First-principles data

Experimentally, RuO2 (P42/mnm) at ambient pressure has a volume of 10.45 Å³/atom (diffraction). With DFT-PBE, we obtain for cubic ruthenia [Fm-3m] (at 3 GPa) a V/N of 9.3 Å³/atom.
With DFT-PBE, we obtain for hexagonal aurous chloride [P6_3mc] (remark: doubtful: it relaxed to a cell whose proportions differ from the given one's by over 8%) a softest optical mode frequency at q = 0 (negative if unstable) of -75.91 cm^-1.
Calculations on PdCo3 [R-3m] with EAM (force field) (remark: without LO-TO splitting) yield a highest Γ-point phonon frequency of 295 cm^-1.
Calculations on a sheet of In3GaSe3S with vdW-DF2 (remark: doubtful) yield an EA of 4.57 eV.
Calculations on orthorhombic CoAg [Cmmm] with EAM (force field) yield a Voigt–Reuss–Hill shear modulus of 43.01 GPa, a VRH-averaged elastic modulus E of 117.0 GPa, a Poisson's ratio (Hill) of 0.360, a longitudinal acoustic velocity (polycrystalline average) of 4.503 km/s, a transverse acoustic velocity v_T in polycrystalline form of 2.105 km/s and a Debye temperature from elastic constants of 290.9 K.
Calculations on Sc2Mo4Al3C3 [Cmcm] (-0.8% biaxial strain in the (001) plane) with DFT-PBE yield an a-axis lattice constant of 9.318 Å, a b lattice parameter of 5.342 Å, a c-axis lattice parameter of 13.63 Å, a mass density of 5.784 g/cm^3, an average nearest-neighbor distance of 2.261 Å and a shortest Al–X distance (X in the first shell) of 2.675 Å.
Calculations on rhombohedral K2Li2AsBr [R3m] (at 0.5 GPa) with PET-OMAD-S+D3(BJ) (machine-learned potential) yield a V/N of 29.5 Å³/atom.
Calculations on a sheet of MoSeTe with DFT-PBE (remark: without LO-TO splitting) yield a highest Γ-point phonon frequency of 315 cm^-1.
Calculations on tetragonal GeWO5 [I4mm] (at 8 GPa) with DFT-PBE (remark: doubtful) yield a reciprocal of the direction-averaged inverse hole effective mass of 1.433 m_e.
Calculations on tetragonal InSc2N3 [I4/mmm] with DFT-PBE yield a bulk modulus B of 183 GPa.
With SevenNet-l3i5 (machine-learned potential), we obtain for rhombohedral ordered In0.4Ga0.6Sb [R3m] a V/N of 32.7 Å³/atom.
Calculations on trigonal MgHg2PbS4 [P3m1] with GLLB-SC yield an electron effective mass of 0.20 m_e.